[r2SCAN] Ba3Co(CN)3 [No. 176], temperature: 300, carriers: electrons, doping: 19: longitudinal modulus used as AMSET input = 89 GPa
[r2SCAN] (110)-oriented Zr3BiN surface [No. 221]: work function φ = 3.12 eV
[r2SCAN] strontium orthotellurate [No. 148]: volume per atom = 16.2 A^3/atom; vs measured: Sr3TeO6 (P-1): volume = 14.36 Å³/atom (296 K, diffraction)
[r2SCAN] (102)-oriented famatinite-type Cu3SbSe4 surface: specific surface energy = 0.29 J/m2
[r2SCAN+rVV10] SrAl2Te2Se2 [Cccm]: volume per atom = 30.1 A^3/atom
[HSE06] NaScSi2O6 [C2/c]: formation energy = -3.04 eV per atom
[r2SCAN] Zr5TaSi4 [No. 127]: bulk elastic modulus = 150 GPa
[r2SCAN] SrCaYBiO6 [No. 4]: formation energy = -2.66 eV per atom